NiAsTe [Pmn2₁, no. 31] | HSE06 | bulk modulus 101 GPa
In₃HgBa [I-4m2, no. 119] | HISS | lowest optical phonon at the zone centre (negative if imaginary) 29.75 cm⁻¹
ordered KAl₀.₅In₀.₅Te₂ [I-42m, no. 121] | PBEsol | elastic constant C13 8.64 GPa | elastic constant C33 57.54 GPa | elastic constant C44 10.82 GPa | Poisson's ratio (Hill average) 0.245 | longitudinal speed of sound in a polycrystal 2.782 km/s | transverse speed of sound in a polycrystal 1.616 km/s
wurtzite GaP | GFN1-xTB (tight binding) | volume 22.5 Å³/atom; vs measured: GaP (F-43m): volume = 20.24 Å³/atom (diffraction)
Ag3CuIn2 [Pm] | LDA (remark: doubtful) | density of states within about 0.4 eV of the Fermi level 0.246 states/eV per atom
PtS₆F₂ [C2/m, no. 12] | r2SCAN+rVV10 | volume 19.7 Å³/atom
ScCsSe₂ [R3m, no. 160] | HSE06 | energy of formation -1.77 eV/atom
B₄AsP₃ [Cm, no. 8] | GFN1-xTB (tight binding) | bulk modulus 159 GPa
La₄As [Pm-3m, no. 221] | HISS+SOC | volume 40.5 Å³/atom
BiCaBaF [P4/nmm, no. 129] | PBEsol | energy of formation -2.00 eV/atom
PdCoNb [Imm2, no. 44] | RPA@r2SCAN | energy of formation -0.16 eV/atom
VNi2Si2 [I4/mmm] | r²SCAN (remark: without LO-TO splitting) | top optical phonon 589 cm-1
HfW2TiO8 [Imm2], on the lattice of HfZr2TiO8 | HSE12 | net moment 0.17 μB/atom
CsMg4P3 [P4/mmm] | PBEsol | static permittivity 13.5
In₂Rh [Fm-3m, no. 225], using the AuIn₂ cell parameters | PBEsol+DMFT | largest lasting moment of a d shell in the paramagnet 0.061 μB | largest instantaneous moment of a d shell 1.137 μB | mass enhancement of the quasiparticles 1.077
Nb₃Si₂ [P4/mbm, no. 127] | rMS-RPBEl | energy of formation -0.65 eV/atom
Sn₂AuBaGe [I4mm, no. 107] | SevenNet-l3i5 (machine-learned potential) | energy of formation -0.50 eV/atom
Ti₂YN₃ [I4/mmm, no. 139], using the YZr₂N₃ cell parameters | HSE06 | density of states within about 0.2 eV of the Fermi level 0.298 states/eV per atom
HfSe₂ [P6₃mc, no. 186] | BEEF-vdW | volume 27.8 Å³/atom
ordered CuGa₀.₅Al₀.₅OSe [C2, no. 5] | MACE-MPA-0 (machine-learned potential) | lowest optical phonon at the zone centre (negative if imaginary) -77.46 cm⁻¹
CuNiRu [I4mm, no. 107] | SevenNet-0 (machine-learned potential) | elastic constant C44 75.72 GPa | Poisson's ratio (Hill average) 0.375 | longitudinal speed of sound in a polycrystal 4.931 km/s | transverse speed of sound in a polycrystal 2.208 km/s | elastic Debye temperature 321.9 K
GaB4As3PSb [P1], -2.4% uniaxial strain along [100] | PBEsol | static permittivity 11.9
ordered CdS₀.₇₅Te₀.₂₅ [Cm, no. 8] | HSE12s | calculated band gap 1.32 eV
ordered Ba₀.₅Sr₀.₅F [R-3m, no. 166], +1.5% equibiaxial strain in (0001) | BLYP (remark: doubtful) | mean Fermi velocity 2.930 10⁵ m/s
Sn₃PbTe₃Se [Amm2, no. 38] | SG4 (remark: doubtful: the cell and its end members may not have kept one structure) | energy of mixing from PbSn3Te4 and PbSn3Se4 in the Cmmm structure 7.524 meV/atom
Y4RuCo [I422] | r²SCAN | density of states within about 0.2 eV of the Fermi level 1.047 states/eV per atom
VMoSSe3 [P3m1], on the lattice of NbMoSSe3 | rVV10 | density of states within about 0.2 eV of the Fermi level 0.197 states/eV per atom | spin polarisation near the Fermi level -69.38 % | largest spin moment on one atom 0.956 μB
SnNiO₃ [R-3, no. 148], uniaxially strained by -0.75% along [11-20] | HSE06 | lowest optical phonon at the zone centre (negative if imaginary) 150.0 cm⁻¹
Cd₃S₂Se [P-4m2, no. 115] | PBEsol | energy of formation -0.61 eV/atom
Zn₂AgPd [Fm-3m, no. 225] | HISS | volume 14.9 Å³/atom
ScOF [F-43m, no. 216] | r²SCAN | volume 10.8 Å³/atom; vs measured: ScOF (P21/c): volume = 11.46 Å³/atom (diffraction)
Zn₄TaZr [F-43m, no. 216] | HSE12s | density of states within about 0.2 eV of the Fermi level 0.757 states/eV per atom